Calculated properties

Calculations on MnTe2 (space group P63/mmc) with HSEsol (remark: not the ground state) yield a maximum local spin moment of 4.128 Bohr magnetons. Measurements on MnTe2 (pyrite, Pa-3) find an ordered moment of 5 μB (for Mn). Calculations on ScNiF6 (space group R-3) with DFT (PBEsol) (remark: doubtful; without LO-TO splitting) yield a highest phonon wavenumber at q = 0 (without LO–TO splitting) of 611 cm^-1. With PET-MAD-S 1.6 (machine-learned potential), we obtain for Ag5Sn (space group C2) (-1% biaxial strain in the (100) plane) a softest optical mode frequency at q = 0 (negative if unstable) of 63.14 cm^-1. Calculations on ScTiZr6Cu4 (space group I4mm) (+2.4% biaxial strain in the (001) plane) with DFT (PBEsol) (remark: without LO-TO splitting) yield a highest phonon wavenumber at q = 0 (without LO–TO splitting) of 246 cm^-1. Calculations on Ca2ZnNSb (space group P4/mmm) with optB86b-vdW yield a formation energy per atom of -0.9 eV/atom. With r2SCAN meta-GGA, we obtain for α-Ti (space group P63/mmc) (+2% uniaxial strain along [0001]) a bulk resistivity × MFP, basal plane of 13.79 10⁻¹⁶ Ω m², a product of resistivity and electron mean free path along the c direction of 10.45 10⁻¹⁶ Ω m², a strain energy of 3.559 meV per atom and a σ (uniaxial, tension positive) of 3.143 GPa. With DFT-LDA, we obtain for Br3F (space group Cmc2_1) (at 2 GPa) (remark: without LO-TO splitting) a highest phonon wavenumber at q = 0 (without LO–TO splitting) of 331 cm^-1. Calculations on delafossite PdCoO2 (+1.2% biaxial strain in the (0001) plane) with r2SCAN meta-GGA (remark: without LO-TO splitting) yield a highest phonon wavenumber at q = 0 (without LO–TO splitting) of 708 cm^-1. In experiments on unstrained PdCoO2 (delafossite, R-3m), the highest zone-centre phonon is 730 cm⁻¹ (single crystal). With r2SCAN meta-GGA, we obtain for ordered Mg0.25Zn0.75S (space group P-43m) a unit cell dimension a of 5.454 Å, a ρ of 3.569 g cm⁻³, an average distance from each atom to its closest neighbor of 2.353 Å, a distance from sulfur to the closest atom in its first coordination shell of 2.343 Å and a distance from S to its farthest first-shell neighbor of 2.419 Å. Calculations on CaCu4In (space group F-43m) (+0.75% uniaxial strain along [001]) with HSE03 yield a volume of 16 Å3/atom. With mBEEF, we obtain for LiPr2O3H (space group Immm) a maximum local spin moment of 1.903 Bohr magnetons. Calculations on SrGa2 (space group I4_1/amd) with SevenNet-0 (machine-learned potential) yield a formation energy per atom of -0.5 eV/atom. With r2SCAN meta-GGA, we obtain for YMn2GeSi (space group I4mm) (remark: doubtful) a formation energy per atom of -0.6 eV/atom. Calculations on zincblende ZnSe (+0.5% uniaxial strain along [110]) with r2SCAN meta-GGA yield a strain energy of 0.115 meV per atom and a σ (uniaxial, tension positive) of 0.415 GPa. Calculations on cubic SiAs2 with rev-vdW-DF2 (remark: doubtful: it includes the strain energy of another functional's geometry) yield a formation energy per atom of 0.0 eV/atom. Experiment gives SiAs2 (Pbam) a formation enthalpy of -11.1 kJ/mol, or -0.03835 eV/atom (298 K, direct synthesis drop calorimetry). With DFT (PBEsol), we obtain for MgSe (space group P4_2/mnm) a static dielectric constant κ of 7. With PET-OMAD-S (machine-learned potential), we obtain for Cd4SnS3Se2 (space group Imm2) (on the lattice of Pb4SnS3Se2) a softest optical mode frequency at q = 0 (negative if unstable) of -113.3 cm^-1. Calculations on TaNbTi2C3 (space group R3m) (on the lattice of TaNbW2C3) with HSE06 hybrid DFT yield a calculated Eg of 0.0 eV. Calculations on Mg2ScAl (space group P4/mmm) with r2SCAN+SOC yield a volume of 21 Å3/atom. With HSEsol, we obtain for HgTlInSnBr4 (space group Cm) a calculated smallest direct gap of 1.983 eV and an orientationally averaged effective hole mass (harmonic average) of 0.455 mₑ. Calculations on Ta3NbW2Cu2 (space group Pmm2) with PET-OMat-S (machine-learned potential) yield a compression modulus of 197 GPa. Calculations on InTaF6 (space group Fm-3m) with DFT-LDA yield a formation energy per atom of -3.0 eV/atom. Calculations on Cd2SnPbBi4 (space group I-4) with r2SCAN meta-GGA yield a formation energy per atom of 0.1 eV/atom. With PET-OMat-S+D3(BJ) (machine-learned potential), we obtain for YLiSe2 (space group P-3m1) (remark: without LO-TO splitting) a highest phonon wavenumber at q = 0 (without LO–TO splitting) of 354 cm^-1. With HSE06 hybrid DFT, we obtain for VZn3 (space group Pm-3m) (remark: doubtful: it includes the strain energy of another functional's geometry) a formation energy per atom of 0.0 eV/atom. Calculations on Ba2Ca2SbTe2Cl (space group I4/mmm) with PET-MAD-S 1.6 (machine-learned potential) yield a formation energy per atom of -1.9 eV/atom. With optB86b-vdW+SOC, we obtain for MnCoTe (space group F-43m) a near-Fermi-level density of states (DOS, window half-width ≈ 0.2 eV) of 0.451 states/eV per atom, a maximum local spin moment of 3.467 Bohr magnetons and a maximum absolute local orbital moment of 0.029 Bohr magnetons. With HSE06 hybrid DFT, we obtain for Sc3Pd2Ag (space group P4/mmm) a near-Fermi-level density of states (DOS, window half-width ≈ 0.2 eV) of 0.513 states/eV per atom. Calculations on Ga3AlN4 (space group Pm) with HSE06 hybrid DFT yield an average bond length from N to its 4 closest atoms of 1.933 Å. Calculations on Mg2ZnCu2O5 (space group Imm2) with PBEsol+U yield a near-Fermi-level density of states (DOS, window half-width ≈ 0.2 eV) of 0.248 states/eV per atom, a DOS spin polarization near EF of -84.18 % and a maximum local spin moment of 0.495 Bohr magnetons. Calculations on BaBi2O4 (space group C2/m) with HSE06+D3(BJ) yield a softest optical mode frequency at q = 0 (negative if unstable) of 42.44 cm^-1. With SevenNet-0 (machine-learned potential), we obtain for Cu2ZnIn2Se3S2 (space group Cm) a Hill shear modulus of 17.74 GPa, a Hill-averaged Young's modulus of 47.86 GPa, a largest normal-mode wavenumber at the simulation cell's Brillouin-zone center of 277.1 cm^-1, an enthalpy of mixing ΔH_mix from the Cm end members Cu2ZnIn2S5 and Cu2ZnIn2Se5 of 2.185 meV per atom, a Hill-averaged Poisson ratio of 0.349 and a vL (polycrystal) of 3.873 km s⁻¹.